First-principles data

At the DFT (LDA) level, Ti2CuAl in I4/mmm (remark: doubtful: it includes the strain energy of another functional's geometry) shows a heat of formation of -0.27 eV per atom.

At the PET-MAD-S 1.6 (machine-learned potential) level, Ag1 Cu1 Si1 in P6<sub>3</sub>/mmc, No. 194 shows a heat of formation of 0.23 eV per atom.

At the DFT (r2SCAN) level, Cu1 Ru1 W2 in I4/mmm, No. 139 shows a heat of formation of 0.26 eV per atom.

At the DFT-PBEsol level, As2 Ge1 Mg1 in R-3m, No. 166 shows a heat of formation of -0.11 eV per atom.

According to DFT-PBE, Ge1 Pt1 Zr1 in F-43m, No. 216 has a heat of formation of -1.02 eV per atom.

At the DFT-PBEsol level, GaAlNP in Pmm2 shows a heat of formation of -0.50 eV per atom.

At the DFT-PBE level, K4HBr3 in Pm-3m shows a heat of formation of -1.54 eV per atom.

At the DFT-PBEsol level, C2 Ti1 in P6/mmm, No. 191 shows a heat of formation of 0.40 eV per atom.

At the DFT (r2SCAN) level, B2 GaRu in Pm-3m shows a heat of formation of -0.33 eV per atom. In the lab, GaRu (Pm-3m) shows a formation enthalpy of -70.8 kJ/mol (give or take 0.024, by direct synthesis calorimetry).

According to DFT-PBE, Al1 C1 Si1 Zr1 in P4/mmm, No. 123 (remark: doubtful: it includes the strain energy of another functional's geometry) has a heat of formation of 0.23 eV per atom.

According to DFT-PBE, rock-salt InN in Fm-3m, No. 225 has a heat of formation of 0.30 eV per atom. Measurements on InN (wurtzite, P63mc) find a formation enthalpy of -4.6 kcal/mol (298 K).

At the PET-OMAD-S (machine-learned potential) level, B1 Ga2 P3 in P3m1, No. 156 shows a heat of formation of -0.20 eV per atom.

At the PBE+D3 level, K4 P2 Zn1 in R-3m, No. 166 shows a heat of formation of -0.45 eV per atom.

At the DFT-PBE level, TiAl3-type InPd<sub>3</sub> shows a heat of formation of -0.44 eV per atom.

According to DFT-PBEsol, WVN2 in P-6m2 has a heat of formation of -0.90 eV per atom.

According to DFT-PBEsol, Rb1 Te2 Y1 in R-3m, No. 166 has a heat of formation of -1.39 eV per atom.

According to r²SCAN+SOC, Ga2 Ti1 in I4/mmm, No. 139 has a heat of formation of -0.22 eV per atom.

At the DFT-PBEsol level, C1 Ca1 S3 in R-3c, No. 167 shows a heat of formation of -0.61 eV per atom.

According to DFT-PBE, BaSn5 in P6/mmm has a heat of formation of -0.24 eV per atom.

According to PET-OMAD-S (machine-learned potential), Al4P3As in R3m has a heat of formation of -0.53 eV per atom.

According to DFT-PBE, C1 N2 Nb1 Ti2 in I4mm, No. 107 has a heat of formation of -1.32 eV per atom.

According to PET-OMAD-S (machine-learned potential), Br1 Cl3 Cu4 in P-43m, No. 215 has a heat of formation of -0.38 eV per atom.

According to DFT (r2SCAN), TaWRuC in P-6m2 has a heat of formation of -0.22 eV per atom.

According to DFT-PBEsol, NiCuSn2 in P-3m1 has a heat of formation of -0.19 eV per atom.